GGA-PBEsol run on Mg3SSe2 in Immm, #71 finished: minimum optical phonon frequency ω_min at the Γ point (imaginary modes negative) = 107.8 cm-1, directionally averaged lattice thermal conductivity κ_L at 300 K = 6.316 W/mK, κ_l,avg (300 K, no isotope scattering) = 6.437 W/mK
LDA (VWN) run on MgTiRhTl in F-43m, #216 finished: hole effective mass (harmonic mean over directions) = 0.815 m₀
DFT-LDA run on Sc3Te2Se in P-3m1 finished: DOS near E_F (about ±0.2 eV) = 0.725 states/eV per atom, polycrystalline shear modulus in the Voigt-Reuss-Hill approximation = 40.47 GPa, Hill-averaged Young's modulus = 104.1 GPa, elastic stiffness constant C11 = 133.3 GPa, elastic stiffness constant C12 = 41.84 GPa, elastic stiffness constant C13 = 67.32 GPa
r²SCAN run on TaPd2 in Cmcm, #63, (001)-plane biaxial strain: +0.8% (remark: doubtful) finished: atomic volume = 16.0 Å³ per atom [experimental value: unstrained TaPd2 (Immm): volume = 15.36 Å³/atom (diffraction)]